First-principles data

Compound	Space group	Method	Remark	Result	observed
ordered PbS0.5Se0.5	Fmmm, no. 69	PET-MAD-S 1.6 (machine-learned potential)	-	shear modulus (Hill average) 24.65 GPa; Young's modulus (Hill average) 63.79 GPa; Poisson's ratio (Hill average) 0.294; longitudinal speed of sound in a polycrystal 3.303 km/s; transverse speed of sound in a polycrystal 1.783 km/s; elastic Debye temperature 194.8 K	-
AsBSi2	I-42d, no. 122	PBEsol	-	shear modulus (Hill average) 83.26 GPa; Young's modulus (Hill average) 200.0 GPa; elastic constant C11 197.5 GPa; elastic constant C12 67.95 GPa; elastic constant C13 70.40 GPa; elastic constant C33 190.9 GPa	-
As2GaIn2Sb	I-4m2, no. 119	PBEsol	-	shear modulus (Hill average) 25.79 GPa; Young's modulus (Hill average) 66.64 GPa; elastic constant C11 91.97 GPa; elastic constant C12 26.83 GPa; elastic constant C13 41.60 GPa; elastic constant C33 76.64 GPa	-
Br6Tl2W	I4/m, no. 87	PET-OMAD-S (machine-learned potential)	-	shear modulus (Hill average) 5.36 GPa; Young's modulus (Hill average) 14.64 GPa; elastic constant C11 30.82 GPa; elastic constant C12 9.20 GPa; elastic constant C13 14.26 GPa; elastic constant C33 24.73 GPa	-
Ag2Cu4La2Sr	Amm2, no. 38	PET-OMAD-S (machine-learned potential)	doubtful: it relaxed to a cell whose proportions differ from the given one's by over 8%	shear modulus (Hill average) 17.69 GPa; Young's modulus (Hill average) 47.94 GPa; highest zone-centre vibration of the computed cell 170.1 cm⁻¹; energy of mixing from SrLa2Cu6 and SrLa2Ag6 in the P6/mmm structure 8.873 meV/atom; Poisson's ratio (Hill average) 0.355; longitudinal speed of sound in a polycrystal 3.299 km/s	-
Ag2BaInSe4	I-42m, no. 121	PET-MAD-S 1.6 (machine-learned potential)	-	shear modulus (Hill average) 16.23 GPa; Young's modulus (Hill average) 43.33 GPa; elastic constant C11 80.38 GPa; elastic constant C12 54.02 GPa; elastic constant C13 26.34 GPa; elastic constant C33 48.10 GPa	-
Co2Fe3Ni2Ru	Fmm2, no. 42	PET-OMat-S (machine-learned potential)	-	shear modulus (Hill average) 80.43 GPa; Young's modulus (Hill average) 193.7 GPa; highest zone-centre vibration of the computed cell 284.6 cm⁻¹; energy of mixing from Ru2CoNi and Fe2CoNi in the Pmmm structure 11.05 meV/atom; Poisson's ratio (Hill average) 0.204; longitudinal speed of sound in a polycrystal 4.856 km/s	-
Sc3CoIn	P63/mmc	PET-OMat-S (machine-learned potential)	-	shear modulus (Hill average) 36.08 GPa; Young's modulus (Hill average) 91.64 GPa; elastic constant C11 103.5 GPa; elastic constant C12 44.11 GPa; elastic constant C13 43.07 GPa; elastic constant C33 133.5 GPa	-
CdPb2Se2Te	P-3m1, no. 164	MACE-MPA-0 (machine-learned potential)	-	shear modulus (Hill average) 15.31 GPa; Young's modulus (Hill average) 41.35 GPa; elastic constant C11 62.41 GPa; elastic constant C12 39.93 GPa; elastic constant C13 36.24 GPa; elastic constant C33 64.86 GPa	-
Cs2AuCuSeS	P1	HSE06	-	shear modulus (Hill average) 5.70 GPa; Young's modulus (Hill average) 15.06 GPa; Poisson's ratio (Hill average) 0.321; longitudinal speed of sound in a polycrystal 2.159 km/s; transverse speed of sound in a polycrystal 1.110 km/s; elastic Debye temperature 110.0 K	-
Ga3O14SbSi2Sr3	P321, no. 150	SevenNet-l3i5 (machine-learned potential)	-	shear modulus (Hill average) 43.82 GPa; Young's modulus (Hill average) 114.3 GPa; elastic constant C11 143.1 GPa; elastic constant C12 65.75 GPa; elastic constant C13 70.44 GPa; elastic constant C33 185.4 GPa	-
La2YIn3Te6	C2/m	PBEsol	-	shear modulus (Hill average) 19.05 GPa; Young's modulus (Hill average) 47.60 GPa; Poisson's ratio (Hill average) 0.249; longitudinal speed of sound in a polycrystal 3.086 km/s; transverse speed of sound in a polycrystal 1.783 km/s; elastic Debye temperature 181.7 K	-
hexagonal CdSe	-	PET-OMAD-S+D3(BJ) (machine-learned potential)	-	shear modulus (Hill average) 12.94 GPa; Young's modulus (Hill average) 36.03 GPa; elastic constant C11 73.34 GPa; elastic constant C12 50.59 GPa; elastic constant C13 42.32 GPa; elastic constant C33 86.61 GPa	shear modulus 15.3 GPa, Young's modulus 42 GPa, C11 74.9 GPa (single crystal, 300 K), C12 45.2 GPa, C13 39.3 GPa (at room temperature, on a single crystal), C33 84.51 GPa (single crystal, 298 K)
Ga2PdSc3	P4/mmm, no. 123	PET-MAD-S 1.6 (machine-learned potential)	-	shear modulus (Hill average) 29.33 GPa; Young's modulus (Hill average) 78.23 GPa; elastic constant C11 112.0 GPa; elastic constant C12 53.64 GPa; elastic constant C13 71.60 GPa; elastic constant C33 88.45 GPa	-
In2NbRh4V3	Amm2, no. 38	PBEsol	-	shear modulus (Hill average) 62.50 GPa; Young's modulus (Hill average) 168.9 GPa; highest zone-centre vibration of the computed cell 309.1 cm⁻¹; energy of mixing from V2Rh2In and Nb2Rh2In in the I4/mmm structure 20.15 meV/atom; Poisson's ratio (Hill average) 0.351; longitudinal speed of sound in a polycrystal 5.275 km/s	-
AsMgNi6P3	Amm2, no. 38	MACE-MPA-0 (machine-learned potential)	-	shear modulus (Hill average) 44.05 GPa; Young's modulus (Hill average) 119.9 GPa; highest zone-centre vibration of the computed cell 355.2 cm⁻¹; energy of mixing from MgNi6As4 and MgNi6P4 in the P-6m2 structure -7.628 meV/atom; Poisson's ratio (Hill average) 0.361; longitudinal speed of sound in a polycrystal 5.498 km/s	-
La2O3Y	P-3m1, no. 164	SevenNet-0 (machine-learned potential)	-	shear modulus (Hill average) 46.31 GPa; Young's modulus (Hill average) 123.1 GPa; elastic constant C11 171.1 GPa; elastic constant C12 88.19 GPa; elastic constant C13 94.94 GPa; elastic constant C33 183.2 GPa	-
CoLa4Ni3O10	P-1, no. 2	MACE-MPA-0 (machine-learned potential)	-	shear modulus (Hill average) 33.38 GPa; Young's modulus (Hill average) 90.88 GPa; highest zone-centre vibration of the computed cell 556.8 cm⁻¹; energy of mixing from La2Ni2O5 and La2Co2O5 in the C2/c structure -4.270 meV/atom; Poisson's ratio (Hill average) 0.361; longitudinal speed of sound in a polycrystal 4.850 km/s	-
Sn2SiGe2	C2/m	PET-OMAD-S (machine-learned potential)	-	shear modulus (Hill average) 18.05 GPa; Young's modulus (Hill average) 49.52 GPa; Poisson's ratio (Hill average) 0.371; longitudinal speed of sound in a polycrystal 3.742 km/s; transverse speed of sound in a polycrystal 1.692 km/s; elastic Debye temperature 203.9 K	-
Cu4Pd5W	P4/mmm, no. 123	EAM (force field)	doubtful: it relaxed to a cell whose proportions differ from the given one's by over 8%	shear modulus (Hill average) 40.62 GPa; Young's modulus (Hill average) 111.9 GPa; elastic constant C11 221.1 GPa; elastic constant C12 95.91 GPa; elastic constant C13 141.2 GPa; elastic constant C33 177.7 GPa	-
Ge2O8TaY	I-4m2, no. 119	SevenNet-l3i5 (machine-learned potential)	-	shear modulus (Hill average) 77.96 GPa; Young's modulus (Hill average) 205.1 GPa; elastic constant C11 327.0 GPa; elastic constant C12 71.36 GPa; elastic constant C13 119.5 GPa; elastic constant C33 412.7 GPa	-
AgBa5Zn4	P4/mmm, no. 123	PET-OMat-S (machine-learned potential)	-	shear modulus (Hill average) 13.78 GPa; Young's modulus (Hill average) 33.94 GPa; elastic constant C11 38.22 GPa; elastic constant C12 12.44 GPa; elastic constant C13 12.99 GPa; elastic constant C33 36.09 GPa	-
Cd3HgS10Zn6	Pm, no. 6	Stillinger-Weber (force field)	-	shear modulus (Hill average) 34.04 GPa; Young's modulus (Hill average) 89.81 GPa; highest zone-centre vibration of the computed cell 454.0 cm⁻¹; energy of mixing from Hg2Zn3S5 and Cd2Zn3S5 in the R3m structure 0.090 meV/atom; Poisson's ratio (Hill average) 0.319; longitudinal speed of sound in a polycrystal 5.176 km/s	-
LuPo2Tl	R-3m, no. 166	PBEsol	-	shear modulus (Hill average) 20.19 GPa; Young's modulus (Hill average) 50.72 GPa; elastic constant C11 59.44 GPa; elastic constant C12 16.92 GPa; elastic constant C13 25.75 GPa	-